ordered Ge0.375Si0.625 [Pm, monoclinic]
functional: DFT-PBE
enthalpy of formation: 0.02 eV per atom

RuCuBC [Amm2, orthorhombic]
functional: DFT-PBEsol
enthalpy of formation: 0.41 eV per atom

MoPBr [P63mc]
functional: optB88-vdW
remark: doubtful: it includes the strain energy of another functional's geometry
enthalpy of formation: -0.36 eV per atom

ordered In0.5Al0.5P0.5Sb0.125As0.375 [Cm, monoclinic]
functional: DFT-PBE
remark: doubtful: it includes the strain energy of another functional's geometry
enthalpy of formation: -0.33 eV per atom

ordered Ba2Zr0.5Ti0.5SnO6 [I4/mmm, tetragonal]
functional: MACE-MPA-0 (machine-learned potential)
enthalpy of formation: -2.81 eV per atom

HgZn4Se4Te [Imm2]
functional: r2SCAN+D4
remark: doubtful: it includes the strain energy of another functional's geometry
enthalpy of formation: -0.63 eV per atom

ZrMoN2 [P-6m2, hexagonal]
functional: DFT (LDA)
remark: doubtful: it includes the strain energy of another functional's geometry
enthalpy of formation: -1.48 eV per atom

Hf2CN [C2/m, monoclinic]
functional: DFT-PBE
enthalpy of formation: -1.39 eV per atom

Zr2TiSnO8 [I-4m2, tetragonal]
functional: DFT-PBE
enthalpy of formation: -2.74 eV per atom

copper aluminum telluride [I-42d, tetragonal]
functional: DFT-PBE
enthalpy of formation: -0.34 eV per atom

Ta3Nb4VC8 [Cm, monoclinic]
functional: r2SCAN+SOC
remark: doubtful: it includes the strain energy of another functional's geometry
enthalpy of formation: -0.25 eV per atom

ordered HfSnS1.5Se2.5 [Pm, monoclinic]
functional: SevenNet-0 (machine-learned potential)
remark: doubtful: it includes the strain energy of another functional's geometry
enthalpy of formation: -0.89 eV per atom

ordered Si0.25Ge0.75 [P3m1, trigonal]
functional: PET-OMAD-S (machine-learned potential)
enthalpy of formation: 0.01 eV per atom

ordered KTa0.5Nb0.5O3 [Fm-3m, cubic]
functional: DFT-PBE
enthalpy of formation: -2.59 eV per atom

SnSi4Ge3C2 [Imm2]
functional: DFT (LDA)
remark: doubtful: it includes the strain energy of another functional's geometry
enthalpy of formation: 0.29 eV per atom

titania [Pnma, orthorhombic]
functional: PBE+rVV10L
remark: doubtful: it includes the strain energy of another functional's geometry
enthalpy of formation: -3.05 eV per atom
experiment: TiO2 (P42/mnm): formation enthalpy = -943.9 kJ/mol (298 K, CODATA review of thermochemical data)

TiNbRu2 [P4/mmm, tetragonal]
functional: DFT-PBEsol
enthalpy of formation: -0.48 eV per atom

PbCdSSe [P3m1, trigonal]
functional: PET-MAD-S 1.6 (machine-learned potential)
enthalpy of formation: -0.65 eV per atom

ordered In0.75Ga0.25Se [Cm, monoclinic], 2D sheet, number of layers: 1
functional: PBE+D4
remark: doubtful: it includes the strain energy of another functional's geometry
enthalpy of formation: -0.42 eV per atom

ordered Sn0.25Ge0.75S0.5Se0.5 [Pm, monoclinic]
functional: optB88-vdW
remark: doubtful: it includes the strain energy of another functional's geometry
enthalpy of formation: -0.41 eV per atom

LaCuPt4 [Cmmm]
functional: DFT-PBEsol
enthalpy of formation: -0.68 eV per atom

Ba6SiGeO10 [I-42m]
functional: vdW-DF
remark: doubtful: it includes the strain energy of another functional's geometry
enthalpy of formation: -2.88 eV per atom

ordered Be5Hf0.5Zr0.5 [P6/mmm, hexagonal]
functional: DFT-PBE
enthalpy of formation: -0.24 eV per atom

TiZr2NbO8 [Pmmm, orthorhombic]
functional: revPBE
remark: doubtful: it includes the strain energy of another functional's geometry
enthalpy of formation: -2.88 eV per atom